[DFT (PBEsol)] lanthanum yttrium oxide (space group P3m1), +3% (0001) biaxial strain: theoretical bandgap = 3.8 eV
[PBE0] Pb2ZrTiO6 (space group R3m): theoretical bandgap = 5.0 eV
[revPBE] Li4YTaO6 (space group C2), +2.4% uniaxial strain along [100]: theoretical bandgap = 4.1 eV
[DFT (PBE)] ordered AgTa₀.₅Nb₀.₅O₃ (space group R3): theoretical bandgap = 1.7 eV
[SCAN] calcite-type vanadium borate, +0.5% (0001) biaxial strain: theoretical bandgap = 0.6 eV
[r2SCAN meta-GGA] Ta2NbSi6 (space group C222), +1.2% uniaxial strain along [010]: theoretical bandgap = 0.0 eV
[PBE+D3(BJ)] ordered TlGaSe₁.₅Te₀.₅ (space group P3m1), -2.4% [112̄0] uniaxial strain: theoretical bandgap = 0.0 eV
[DFT-LDA] LiPbSi (space group P6₃/mmc), with the lattice vectors of LiPbGe: theoretical bandgap = 0.0 eV
[DFT (PBE)] anatase TiO2 (space group I41/amd), +1% uniaxial strain along [110]: theoretical bandgap = 2.1 eV; vs experimental value: unstrained TiO2 (anatase, I41/amd): band gap = 3.3 eV
[DFT-LDA] YScIn2N4 (space group Cm), -1% biaxial strain in the (100) plane: theoretical bandgap = 1.3 eV
[HSE06@PBE] SnGe2SiO8 (space group C2), -1.5% biaxial strain in the (100) plane: theoretical bandgap = 4.7 eV
[HSE06@PBE] potassium hexachlorostannate (space group P2₁/c): theoretical bandgap = 4.3 eV
[TPSS] TiWC (space group P3m1), +2% (101̄0) biaxial strain: theoretical bandgap = 0.0 eV
[r2SCAN meta-GGA] Ag6ScAl5O12 (space group P-31m): theoretical bandgap = 2.0 eV
[DFT (PBEsol)] ordered Nb₀.₇₅Ta₀.₂₅O₂ (space group C222), pressure: 16 GPa: theoretical bandgap = 0.0 eV
[DFT (PBE)] ordered Ga₀.₅In₀.₅N (space group R3̄m): theoretical bandgap = 0.4 eV; vs experimental value: Ga0.5In0.5N (alloy, wurtzite, P63mc): band gap = 1.75 eV (film, 295 K, optical absorption)
[DFT (PBEsol)] AgCu₂Sn (space group Pmm2), -0.75% [001] uniaxial strain: theoretical bandgap = 0.0 eV
[HSE06@PBE] SiS2-type beryllium iodide: theoretical bandgap = 4.7 eV
[HSE03] SbAlAs2 (space group P3m1): theoretical bandgap = 0.0 eV
[DFT (PBE)] ordered Na₀.₅Li₀.₅Sn₂As₂ (space group P2/m): theoretical bandgap = 0.0 eV
[r2SCAN meta-GGA] Sn₃SSeTe (space group P3m1): theoretical bandgap = 0.3 eV
[PW91] ordered Cd₀.₅Zn₀.₅SiO₃ (space group R3): theoretical bandgap = 3.0 eV
[DFT (PBE)] SrTiPt₂Ga₂ (space group Imm2): theoretical bandgap = 0.0 eV
[DFT-LDA] La₂ZrTiO₇ (space group Cmc2₁), +2% [100] uniaxial strain: theoretical bandgap = 2.8 eV
[DFT (PBEsol)] HfGeSi₄O₁₂ (space group C2), pressure: 3 GPa: theoretical bandgap = 4.7 eV
[PBEsol+U] LaPbAlTiO₆ (space group P4₂/mmc), -2% (001) biaxial strain: theoretical bandgap = 2.3 eV
[DFT (PBEsol)] LaH2F (space group P6/mmm), +0.8% uniaxial strain along [11-20]: theoretical bandgap = 2.3 eV
[HSE06@PBE] ordered WS₁.₅Te₀.₅ (space group Pmc2₁), -2.4% [100] uniaxial strain: theoretical bandgap = 1.2 eV
[WC] Mo₆CoCu (space group Pm3̄): theoretical bandgap = 0.0 eV
[DFT (PBE)] Pd₅Hg (space group P3m1), +1% (112̄0) biaxial strain: theoretical bandgap = 0.0 eV
[r2SCAN meta-GGA] LuBa₂Cu₃O₆ (space group P4/mmm), +1% (110) biaxial strain: theoretical bandgap = 0.0 eV
[r2SCAN meta-GGA] ordered Ga₀.₇₅Al₀.₂₅As₀.₅Sb₀.₅ (space group Cm): theoretical bandgap = 0.6 eV